HfNb3O8 (space group No. 71), -3% biaxial strain in the (001) plane by DFT (PBEsol) -> density of states within about 0.4 eV of the Fermi energy 0.458 states/eV per atom
gamma′-AlNi3 (space group Pm-3m) by DFT-LDA -> net spin moment 0.00 Bohr magnetons per atom [lab value: saturation moment per atom = 0.0575 μB (L12)]
GaAl2AsSb2 (space group No. 156), -2.25% biaxial strain in the (0001) plane, other dimensions held by GW (G0W0@PBE) -> calculated band gap 0.87 eV
GeBiSbTe4, 2D slab by RPBE (remark: doubtful) -> conduction band minimum below the vacuum level 4.87 eV
Ca3In (space group No. 225), -0.75% biaxial strain in the (111) plane by DFT (PBEsol) -> density of states within about 0.2 eV of the Fermi energy 0.690 states/eV per atom, average Fermi velocity 4.055 10⁵ m/s, E_strain 0.747 meV atom⁻¹, mean in-plane stress (negative in compression) -0.544 GPa
L10 CuNi (space group No. 123), +3% uniaxial strain along [100], other dimensions held by MEAM (force field) -> lowest ω_opt(Γ) (< 0 if imaginary) 173.9 cm⁻¹
PdAu (space group No. 139) by DFT (r2SCAN) (remark: doubtful: the average over energy may be far from the value at the Fermi level itself, and can even change the other way) -> density of states within about 0.4 eV of the Fermi energy 0.688 states/eV per atom
HfNbC2 (space group P4/mmm) by DFT (r2SCAN) -> atomic volume 11.9 Å³ per atom
Mo2S3Se, sheet by DFT (r2SCAN) (remark: doubtful) -> conduction band minimum below the vacuum level 4.49 eV
In5AlP6 (space group P-4m2), at 1.5 GPa by vdW-DF (remark: doubtful: the result may owe much to the strain of another method's geometry) -> conduction-band effective mass 0.11 m_e
Zr2NiZnGe2 (space group No. 71), -1.6% biaxial strain in the (010) plane by PET-MAD-S 1.6 (machine-learned potential) -> atomic volume 16.1 Å³ per atom
NbVC2 (space group R-3m) by DFT (PBEsol) -> density of states within about 0.2 eV of the Fermi energy 0.445 states/eV per atom, average Fermi velocity 4.716 10⁵ m/s
Heusler MnNi2Si by DFT (PBEsol) -> enthalpy of formation -0.40 eV atom⁻¹
InGaAlN3 (space group No. 36) by r²SCAN+rVV10 -> conduction-band effective mass 0.19 m_e
rock salt SrO (space group No. 225), at 2 GPa by PET-MAD-S 1.6 (machine-learned potential) -> atomic volume 16.9 Å³ per atom [lab value: SrO (Fm-3m) at ambient pressure: volume = 17.18 Å³/atom (diffraction)]
ordered SnSe0.25Te0.75 (space group No. 123), on the lattice of Pb4SeTe3 by DFT (PBEsol) -> bulk modulus B 34 GPa
InGa2As2Sb (space group P3m1) by PBEsol+D3(BJ) -> atomic volume 25.8 Å³ per atom
CdZnSSe (space group No. 156), +0.5% biaxial strain in the (0001) plane by HSE06@PBE -> calculated band gap 1.99 eV [lab value: Cd0.5Zn0.5S0.5Se0.5 (wurtzite, P63mc): band gap = 2.43 eV (film, 300 K, optical transmission)]
ScBN2 (space group No. 189) by DFT-LDA -> density of states within about 0.4 eV of the Fermi energy 0.111 states/eV per atom
Ga4TeSeS2 (space group P3m1) by PBE+D3(BJ) -> enthalpy of formation -0.54 eV atom⁻¹
VWO4 (space group No. 65), at 5 GPa by DFT (PBEsol) -> net spin moment 0.25 Bohr magnetons per atom
rhombohedral Sb, at 0.5 GPa by DFT (PBE) (remark: doubtful: the k-mesh, or the interpolation on it, may be too coarse) -> density of states within about 0.2 eV of the Fermi energy 0.063 states/eV per atom
KNbO3 (space group No. 221), +2% biaxial strain in the (001) plane by DFT (PBE) -> calculated E_g (direct) 2.129 eV
WNb3 (space group No. 10) by PET-OMat-S (machine-learned potential) -> atomic volume 17.6 Å³ per atom